DFT results

[r²SCAN] Ti4Ta9V5Ge6C12 in P3m1: cell volume per atom = 12 Å³/atom
[r²SCAN+rVV10] tetragonal cadmium diarsenide in I4122, #98: cell volume per atom = 25 Å³/atom
[r²SCAN] tetragonal Ti6Sn2N in I4/mmm, #139: cell volume per atom = 16 Å³/atom
[r²SCAN] trigonal Al28Ti3O45 in P321, #150: cell volume per atom = 9 Å³/atom
[r²SCAN] YB2C4 in P3121: cell volume per atom = 11 Å³/atom
[GGA-PBEsol] Hf2Ni in I4/mcm: cell volume per atom = 17 Å³/atom; vs observed: volume 17.95 Å³/atom (diffraction)
[r²SCAN+rVV10] monoclinic Y6C2N in C2/m, #12: cell volume per atom = 22 Å³/atom
[r²SCAN] Mn2FeB2 in Pmmn: cell volume per atom = 9 Å³/atom
[r²SCAN] tetragonal Y2ScAlO6 in P42, #77: cell volume per atom = 11 Å³/atom
[r²SCAN] hexagonal silicon dioxide in P61, #169: cell volume per atom = 17 Å³/atom; vs observed: SiO2 (P3221): volume 13.03 Å³/atom (diffraction)
[r²SCAN] rhombohedral Na3CuTa4O12 in R3, #146: cell volume per atom = 12 Å³/atom
[r²SCAN] rhombohedral Ba3TiO5 in R3c, #161: cell volume per atom = 18 Å³/atom
[LDA] Nb2CS MAX phase in P63/mmc, #194: cell volume per atom = 13 Å³/atom
[r²SCAN] Cr in Pm-3n: cell volume per atom = 11 Å³/atom; vs observed: Cr (Im-3m): volume 11.99 Å³/atom (diffraction)
[r²SCAN] tetragonal Ti5Ru6Bi2 in I4/mmm, #139: cell volume per atom = 17 Å³/atom
[r²SCAN] weberite-type Y3TaO7 in C2221, #20: cell volume per atom = 13 Å³/atom; vs observed: volume 13.17 Å³/atom (diffraction)
[r²SCAN] tetragonal calcium tetrafluoroborate in P4/nnc, #126: cell volume per atom = 14 Å³/atom; vs observed: Ca(BF4)2 (Pbca): volume 12.56 Å³/atom (diffraction)
[r²SCAN] hexagonal Hf6NiAlSb in P-6, #174: cell volume per atom = 20 Å³/atom
[r²SCAN] rhombohedral Sc2B2O in R-3m, #166: cell volume per atom = 10 Å³/atom
[r²SCAN] tetragonal ZnGa6GeP8 in P-42m, #111: cell volume per atom = 20 Å³/atom
[GGA-PBEsol] orthorhombic ScTi3V4Mo4B8C4 in Amm2, #38: cell volume per atom = 10 Å³/atom
[r²SCAN] rhombohedral In3SnO6 in R-3, #148: cell volume per atom = 14 Å³/atom
[r²SCAN] monoclinic CsSc4Zr8N15 in C2/m, #12: cell volume per atom = 15 Å³/atom
[r²SCAN+rVV10] rock-salt mercury oxide: cell volume per atom = 14 Å³/atom; vs observed: HgO (Imm2): volume 16.13 Å³/atom (diffraction)